Computed values

| crystal | space group | case | method | remark | result | measured |
|---|---|---|---|---|---|---|
| In₃GaS₄ | P3m1 | chlorine atom occupying a sulfur lattice site (site 1 of 4), x_Cl = 25% | r2SCAN+rVV10 | - | calculated energy gap between occupied and unoccupied states 0.000 eV | - |
| Zr3Si3N8 | Pm | - | r²SCAN | doubtful | hole effective mass (harmonic mean over directions) 1.494 mₑ | - |
| TiNiSi | F-43m | - | GGA-PBE | - | bulk modulus 156 GPa | - |
| 1T-TaS₂ | P3̄m1 | atomically thin sheet, 1L nanosheet | PBE+D3(BJ) | - | workfunction 5.08 eV | TaS2 (P-3m1): work function = 5.2 eV |
| 6R-PbI₂ | - | atomically thin sheet, 2-layer-thick film | PBE+D3(BJ) | - | ionization potential (IP) 6.24 eV | - |
| Li | - | (11-20) film, about 8 Å thick, with Sc for the outermost Li | GGA-PBEsol | - | mean nearest-neighbour (NN) spacing 2.984 Å; thickness between the outermost atoms 6.527 Å; nearest-neighbour distance from a substitution site to the rest of the slab 3.052 Å | - |
| La₂Sn | P6₃/mmc | (101̄0) slab, 19.7 Å thin film | GGA-PBE | - | workfunction 3.19 eV | - |
| anatase-type ZrO₂ | I4₁/amd | (110) slab, 5.6 Å thin film | MACE-MPA-0 (machine-learned potential) | - | γ_surf 1.21 J/m² | ZrO2 (monoclinic, P21/c): mean surface energy = 2.9 J/m² (surface enthalpy, hydrated surface, averaged over facets, calorimetry on nanoparticles) |
| SrAlSnH | P3m1 | (112̄0) slab, 4.5 Å thin film | GGA-PBEsol | - | electron affinity χ 3.53 eV | - |
| AlIn2GaN2As2 | P2 | - | MACE-MPA-0 (machine-learned potential) | - | atomic volume 18.8 A^3/atom | - |
| ZrPtSe₂Te₂ | - | atomically thin sheet | HSE | doubtful | ionization potential (IP) 5.20 eV | - |
| RhAl₃ | Pm3̄m | gold atom occupying a rhodium lattice site, sublattice concentration 1/8 | LDA | - | electronic DOS in a window of about ±0.4 eV centered on the Fermi energy 0.353 states/eV per atom | - |
| InSb | - | slab cut parallel to the (110) plane, film thickness ~9 Å | r2SCAN+D3(BJ) | - | ionization potential (IP) 4.79 eV | - |
| Mg₄SnSiO₈ | F4̄3m | - | GGA-PBEsol | - | average electron effective mass 0.33 mₑ | - |
| H-LaBO₃ | - | (010) slab, 10.3 Å thin film | r²SCAN | - | ionization potential (IP) 6.68 eV | - |
| NbW₂ | I4/mmm | - | GGA-PBE | - | atomic volume 16.7 A^3/atom | - |